Within LAK, the Sc-Au compound ScAu2 (space group I4/mmm) is found to have a density of states within about 0.2 eV of the Fermi energy of 0.328 states/eV per atom and an avg. Fermi velocity vF of 6.236 10⁵ m/s.

Within DFT (LDA), orthorhombic perovskite BaZrS3 (-4.5% biaxial strain parallel to (010)) is found to have a computed lowest direct bandgap of 0.412 eV. When unstrained BaZrS3 (distorted perovskite, Pnma) is measured, the band gap is 1.81 eV (ceramic, 300 K, photoluminescence).

lead aluminum tantalum oxide (Pb2AlTaO6) (space group P4/mmm) was studied in DFT-PBE (remark: doubtful), where its me* equals 0.44 mₑ.

wurtzite AlSb (+0.5% biaxial strain parallel to (11-20)) was studied in WC, where its atomic volume equals 29.8 Å³/atom. Experiment gives unstrained AlSb (F-43m) a volume of 28.86 Å³/atom (diffraction).

Within DFT-PBE, magnesium beryllium zinc sulfide (Mg3Be3Zn2S8) (space group C2/m) (under 2 GPa) is found to have an atomic volume of 16.7 Å³/atom.

wurtzite CdS (space group P6_3mc) (-0.8% axial strain in the [11-20] direction) was studied in DFT-PBEsol, where its strain averaged over the two transverse directions equals 0.289 %.

Cs2AgInCl6 double perovskite was studied in DFT-PBE, where its computed energy band gap equals 0.90 eV.

A 2D sheet of Ge5SiP6 (+1.2% equibiaxial in-plane strain) was studied in DFT-PBE (remark: doubtful: the k-points may have missed a band edge, or a crossing of bands), where its me* equals 0.28 mₑ.

In3B3N5P (space group P3m1) was studied in TPSS, where its density of states within about 0.4 eV of the Fermi energy equals 0.170 states/eV per atom.

scandium tantalum sulfide (ScTaS2) (space group P-3m1) was studied in DFT-PBE (remark: without LO-TO splitting), where its maximum zone-center phonon frequency (no LO-TO splitting) equals 335 cm-1.

Ba4Zn2AsPBi2 (space group Cm) (-1.5% biaxial strain parallel to (001)) was studied in DFT-PBE, where its d_max from Bi to its first coordination shell equals 2.928 Å and its lattice strain perpendicular to the (001) planes equals 1.171 %.

A sheet of InSbSe2Te was studied in PBE0@PBE (remark: doubtful), where its EA equals 4.47 eV.

Within DFT (r2SCAN), HfSi5C5Sn (space group P3m1) (under 15 GPa) (remark: doubtful) is found to have a density of states within about 0.4 eV of the Fermi energy of 0.170 states/eV per atom.

Within DFT-PBE, Sn3SiO8 (space group Cmmm) (remark: without LO-TO splitting) is found to have a maximum zone-center phonon frequency (no LO-TO splitting) of 755 cm-1.

the Co-Cu compound Co2Cu (space group I4/mcm) was studied in MEAM (force field) (remark: without LO-TO splitting), where its maximum zone-center phonon frequency (no LO-TO splitting) equals 361 cm-1.

Within DFT-PBEsol, a 2D sheet of WAsBr (remark: doubtful) is found to have a valence band maximum below the vacuum level of 5.96 eV.

Within HSE06@PBE, gallium aluminum nitride (GaAl2N3) (space group C222) (under 2.5 GPa) is found to have a computed lowest direct bandgap of 4.721 eV. As measured, GaAl2N3 (alloy, P63mc) has a band gap of 4.87 eV (film, optical transmittance and reflectance).

Within DFT (LDA), SnZnTe2 (space group R-3m) (at 3 GPa) is found to have a density of states within about 0.2 eV of the Fermi energy of 0.324 states/eV per atom and an avg. Fermi velocity vF of 8.466 10⁵ m/s.

Within DFT (r2SCAN), scandium gallium aluminum antimonide (ScGaAl2Sb4) (space group Cm) is found to have an E_f of -0.30 eV/atom.

15R-ZnS was studied in MACE-MPA-0 (machine-learned potential), where its structural energy difference relative to the P3m1 form equals 0.70 meV per atom.

Within PET-OMAD-S (machine-learned potential), cadmium zinc sulfide (CdZnS2) (space group P3m1) (-1% biaxial strain parallel to (11-20)) is found to have a strain energy Es of 1.440 meV per atom and an average in-plane stress (tensile positive) of -1.036 GPa.

Within WC, the Co-Ag-Cu compound CoAg2Cu (space group P-6m2) (remark: doubtful: it includes the strain energy of another functional's geometry) is found to have an E_f of 0.32 eV/atom.

w-BN was studied in HSE06@PBE, where its computed energy band gap equals 6.60 eV. As measured, BN (hexagonal, P63/mmc) has a band gap of 6.4 eV (approximate).

SnSiO4 (space group Cmmm) ((010) plane strained biaxially by +1%, remaining dimensions unchanged) was studied in rigid-ion Morse (force field) (remark: without LO-TO splitting), where its maximum zone-center phonon frequency (no LO-TO splitting) equals 915 cm-1.

A 2D sheet of cobalt chromium chloride (CoCrCl6) (uniaxial Δa/a0 = +1%, with a the shortest lattice vector) was studied in DFT (LDA), where its net magnetization equals 0.38 μ_B/atom.

Within DFT-PBEsol, cadmium zinc selenide (Cd3ZnSe4) (space group P3m1) is found to have a me* of 0.06 mₑ.

Within AM05, rock-salt ZrN (space group Fm-3m) (remark: without LO-TO splitting) is found to have a maximum zone-center phonon frequency (no LO-TO splitting) of 501 cm-1.

the Ru-Cu-Al compound RuCu9Al2 (space group P-3m1) was studied in SevenNet-0 (machine-learned potential), where its lowest zone-center optical phonon frequency (negative if imaginary) equals 36.72 cm-1.

Within DFT (r2SCAN), HfNiSi (space group F-43m) is found to have an E_f of -0.86 eV/atom.

GeSi3O8 (space group Cmmm) was studied in HSE06@PBE, where its computed energy band gap equals 5.55 eV.

hafnium zirconium oxide (HfZrO4) (space group P-4m2) (-3% axial strain in the [001] direction) was studied in DFT-PBEsol (remark: without LO-TO splitting), where its maximum zone-center phonon frequency (no LO-TO splitting) equals 690 cm-1.

CsRbFe4As4 (space group Cmmm) (-1.2% biaxial strain in the (100) plane) was studied in DFT-PBEsol (remark: doubtful: it includes the strain energy of another functional's geometry), where its strain energy Es equals -3.912 meV per atom.